{"compound": "DyFe3Ge2", "space_group": "P6/mmm", "method": "PBE", "energy of formation [eV/atom]": -0.36}
{"compound": "CoCu", "space_group": "P63/mmc", "method": "LDA", "energy of formation [eV/atom]": 0.15}
{"compound": "alpha-quartz SiO2", "method": "LDA", "remark": "doubtful: it includes the strain energy of another functional's geometry", "energy of formation [eV/atom]": -3.04, "lab value": "formation enthalpy = -3.147 eV/atom (low quartz (α-quartz), 298 K)"}
{"compound": "La2PbSnO6", "space_group": "R-3", "method": "rSCAN", "energy of formation [eV/atom]": -2.65}
{"compound": "Pd6GeSi2", "space_group": "P-6", "method": "PET-MAD-S 1.6 (machine-learned potential)", "energy of formation [eV/atom]": -0.64}
{"compound": "Ti2Se", "space_group": "P-3m1", "method": "PBE", "remark": "doubtful: it includes the strain energy of another functional's geometry", "energy of formation [eV/atom]": -0.62}
{"compound": "PtHf4C4Sn", "space_group": "P3m1", "method": "r2SCAN+rVV10", "remark": "doubtful: it includes the strain energy of another functional's geometry", "energy of formation [eV/atom]": -0.33}
{"compound": "Cd3VRhO6", "space_group": "P-1", "method": "PBE+U", "energy of formation [eV/atom]": -1.53}
{"compound": "InGaAl2S6", "space_group": "R3", "method": "SCAN", "remark": "doubtful: it includes the strain energy of another functional's geometry", "energy of formation [eV/atom]": -0.93}
{"compound": "LiAlCl4", "space_group": "P-4m2", "method": "PET-OMat-S+D3(BJ) (machine-learned potential)", "energy of formation [eV/atom]": -1.60}
{"compound": "ZrTiPt2Si4", "space_group": "Pm", "method": "PW91", "remark": "doubtful: it includes the strain energy of another functional's geometry", "energy of formation [eV/atom]": -0.60}
{"compound": "Pb2MgSe2Te", "space_group": "Immm", "method": "PBE", "energy of formation [eV/atom]": -0.66}
{"compound": "Ga7InAs8", "space_group": "Pm", "method": "PBEsol", "energy of formation [eV/atom]": -0.29}
{"compound": "BP", "space_group": "P63/mmc", "method": "SevenNet-0 (machine-learned potential)", "remark": "doubtful: it includes the strain energy of another functional's geometry", "energy of formation [eV/atom]": 0.06, "lab value": "BP (cubic, F-43m): formation enthalpy = -27.6 kcal/mol (298 K)"}
{"compound": "Y3AlN4", "space_group": "Cmmm", "system": "Immm-type order, 42% pairs of dissimilar atoms", "method": "PET-MAD-S 1.6 (machine-learned potential)", "energy of formation [eV/atom]": -1.64}
{"compound": "PdAuSn8", "space_group": "C222", "method": "revTPSS", "remark": "doubtful: it includes the strain energy of another functional's geometry", "energy of formation [eV/atom]": -0.25}
{"compound": "ZrSiO4", "space_group": "P-421m", "method": "PBEsol", "energy of formation [eV/atom]": -3.00, "lab value": "ZrSiO4 (I41/amd): formation enthalpy = -2024 kJ/mol, or -3.496 eV/atom (298 K, NIST-JANAF thermochemical tables)"}
{"compound": "CuCrTiTe4", "space_group": "Ima2", "method": "PBEsol", "energy of formation [eV/atom]": -0.34}
{"compound": "TmGdCo12P7", "space_group": "P-6", "method": "PBE+U", "energy of formation [eV/atom]": -0.80}
{"compound": "Hf3Co4Ni2Si6", "space_group": "F222", "method": "PW91", "remark": "doubtful: it includes the strain energy of another functional's geometry", "energy of formation [eV/atom]": -0.71}
{"compound": "NiCoSeTe", "system": "sheet", "method": "revPBE", "remark": "doubtful: it includes the strain energy of another functional's geometry", "energy of formation [eV/atom]": -0.16}
{"compound": "K2AuInCl6", "space_group": "Fm-3m", "method": "PET-OMat-S (machine-learned potential)", "energy of formation [eV/atom]": -1.36}
{"compound": "Cd5HgS3Se3", "space_group": "Cm", "method": "WC", "remark": "doubtful: it includes the strain energy of another functional's geometry", "energy of formation [eV/atom]": -0.51}
{"compound": "AuBiP2O7", "space_group": "C2", "method": "r2SCAN", "remark": "doubtful: it includes the strain energy of another functional's geometry", "energy of formation [eV/atom]": -1.79}
{"compound": "Si4CGe3", "space_group": "Amm2", "method": "revPBE", "remark": "doubtful: it includes the strain energy of another functional's geometry", "energy of formation [eV/atom]": 0.29}
{"compound": "Ta2O5", "space_group": "Cm", "method": "SevenNet-l3i5+D3(BJ) (machine-learned potential)", "energy of formation [eV/atom]": -2.78, "lab value": "Ta2O5 (phase not stated): formation enthalpy = -489 kcal/mol (298 K)"}
{"compound": "Fe6NiPt", "space_group": "P4/mmm", "method": "PET-OMat-S (machine-learned potential)", "remark": "doubtful: it relaxed to a cell whose proportions differ from the given one's by over 8%", "energy of formation [eV/atom]": -0.02}
{"compound": "Sn2SSe", "space_group": "R-3m", "method": "PBE", "energy of formation [eV/atom]": -0.41}
{"compound": "Ba2NiWSe6", "space_group": "Fm-3m", "method": "PBEsol", "energy of formation [eV/atom]": -0.82}
{"compound": "InGaNAs", "space_group": "Cm", "method": "PBEsol", "energy of formation [eV/atom]": -0.04}
{"compound": "Na2CaSe2", "space_group": "Ibam", "method": "PET-OMat-S+D3(BJ) (machine-learned potential)", "energy of formation [eV/atom]": -1.31}
{"compound": "PbBi4Te7", "space_group": "P-3m1", "method": "MACE-MPA-0 (machine-learned potential)", "remark": "doubtful: it includes the strain energy of another functional's geometry", "energy of formation [eV/atom]": -0.29, "lab value": "formation enthalpy = -253 kJ/mol (298 K)"}